compound, space group, theory, atomic volume [Å3/atom], measured
Pd8Ge2P, C2/m, DFT (r2SCAN), 14.9, -
SrPr2Al2O7, I4/mmm, DFT (r2SCAN), 11.9, -
C6H14CuO8, P2_1/c, r2SCAN+rVV10, 8.0, "volume = 8.71 Å³/atom (292 K, diffraction)"
C24H16F4I2N2, P-1, r2SCAN+rVV10, 11.0, "volume = 11.66 Å³/atom (173 K, diffraction)"